Calculated properties

formula, space group, expt., functional, formation energy [eV per atom]
sillenite-type Bi12GeO20, -, -, DFT-HSE06, -1.2
Cu9SrZn4, I4/mcm, -, DFT-r2SCAN, -0.1
scandium(III) bromide (ScBr3), P63/mcm, ScBr3 (R-3): formation enthalpy -743.1 kJ/mol (298 K), r2SCAN+rVV10, -1.9
NbB2, R-3m, "NbB2 (P6/mmm): formation enthalpy -247 kJ/mol, or -0.854 eV/atom (298 K, oxygen bomb calorimetry)", DFT-r2SCAN, -0.7
Pd7Se2, P21/c, -, DFT-r2SCAN, -0.2
Ca3Ir16LiY4, P-43m, -, DFT-r2SCAN, -0.7
B2CaOs, Pnma, -, DFT-r2SCAN, -0.3
Au3GdO6, P-1, -, DFT-r2SCAN, -1.1
lithium aluminium oxide (LiAlO2), Ia-3d, "LiAlO2 (P41212): formation enthalpy -1190 kJ/mol (298 K, Kubaschewski's thermochemical tables)", DFT-r2SCAN, -2.9
Sr3Ni2Ge2H3F, Imm2, -, DFT-r2SCAN, -1.1
V3GaC2, P63/mmc, -, DFT-r2SCAN, -0.6
Hf3O12Pb4Ti, Pm, -, HSEsol, -2.6
α-beryllium dichloride, -, formation enthalpy -494 kJ/mol (SiS2 type), r2SCAN+rVV10, -1.7
W15O37N3, C2/m, -, DFT-r2SCAN, -2.1
GeMg2S4, Fd-3m, -, r2SCAN+rVV10, -1.1
CCa4OPb2Tb2, P4/mmm, -, DFT-r2SCAN, -1.2